Computed values

## Mg2CdP2 (P-3m1)
r²SCAN+rVV10 results
ΔHf: -0.5 eV per atom

## SrAu2 (Imma), spin polarization neglected
GGA-PBE results
ΔHf: -0.7 eV per atom

## HoNiSb (F-43m)
GGA-PBE results
ΔHf: -0.9 eV per atom

## CuGaSnSe4 (I-4)
r²SCAN+rVV10 results
ΔHf: -0.5 eV per atom

## CaF2 (calcium difluoride) (I41/amd)
GGA-PBE results
ΔHf: -3.9 eV per atom
measured: CaF2 (Fm-3m): formation enthalpy -1219.6 kJ/mol

## ZnCo(SeO3)2 (P21/c)
r²SCAN+U results
ΔHf: -1.2 eV per atom

## Zn3H2Cl4 (P42/m)
r²SCAN results
ΔHf: -0.8 eV per atom

## HfI3 (hafnium(III) iodide) (C2/m)
HSE results
ΔHf: -1.0 eV per atom

## LiNi2As2 (I4/mmm)
r²SCAN results
ΔHf: -0.4 eV per atom

## CuNbS2 (P63mc)
GGA-PBE results
ΔHf: -0.8 eV per atom

## CaLuFeO4 (P4/nmm)
r²SCAN+U results
ΔHf: -2.9 eV per atom

## SrBeF4 (strontium tetrafluoroberyllate) (I41/amd)
r²SCAN results
ΔHf: -3.9 eV per atom

## ordered Cs0.5Rb0.5PaSe3 (P21/m)
r²SCAN results
ΔHf: -1.6 eV per atom

## ZnCr2O7 (I-4)
r²SCAN+U results
ΔHf: -1.6 eV per atom

## EuF2 (europous fluoride) (P63/mmc)
r²SCAN results
ΔHf: -4.0 eV per atom
measured: EuF2 (Fm-3m): formation enthalpy -1188 kJ/mol (298 K, Knudsen effusion with gas dissociation energy)

## LaMg2Si2 (P4/mmm)
GGA-PBE results
ΔHf: -0.5 eV per atom

## thortveitite-type dimanganese diphosphate (C2/m)
r²SCAN results
ΔHf: -2.3 eV per atom

## NbNi5Te2 (I4/mmm)
r²SCAN+rVV10 results
ΔHf: -0.2 eV per atom

## AgCuSiS3 (Cc)
r²SCANh results
ΔHf: -0.5 eV per atom

## MnS (manganous sulfide) (P4/nmm)
GGA-PBE results
ΔHf: -0.6 eV per atom
measured: MnS (green, I, Fm-3m): formation enthalpy -48.8 kcal/mol

## Cs2AuICl6 (P21/c)
r²SCAN+rVV10 results
ΔHf: -1.3 eV per atom

## LiBaSb (P4/nmm)
HSEsol results
ΔHf: -1.1 eV per atom

## monoclinic strontium zinc tungstate
GGA-PBE results
ΔHf: -2.4 eV per atom

## Y3BiS6 (C2/m)
r²SCAN+rVV10 results
ΔHf: -1.8 eV per atom

## MgNiFe2Te4 (I-42m)
r²SCAN results
ΔHf: -0.2 eV per atom

## RhCd2H (P4/mmm)
r²SCAN results
ΔHf: 0.0 eV per atom

## Nb2BC (P-3m1)
r²SCAN results
ΔHf: -0.6 eV per atom

## Cs2TlF5 (P4/mmm)
r²SCAN results
ΔHf: -2.5 eV per atom

## LaYCu2Te4 (P-3m1)
HSEsol results
ΔHf: -1.1 eV per atom

## Na2W4O13 (sodium tetratungstate) (Cm)
r²SCAN+rVV10 results
ΔHf: -2.3 eV per atom
measured: Na2W4O13 (P-1): formation enthalpy -4157.6 kJ/mol, or -2.2679 eV/atom (298 K)

## RbRuO4 (I41/a)
r²SCAN+rVV10 results
ΔHf: -1.2 eV per atom

## SrI2 (Pnma)
r²SCAN+rVV10 results
ΔHf: -1.9 eV per atom
measured: SrI2 (SrI2 type): formation enthalpy -561 kJ/mol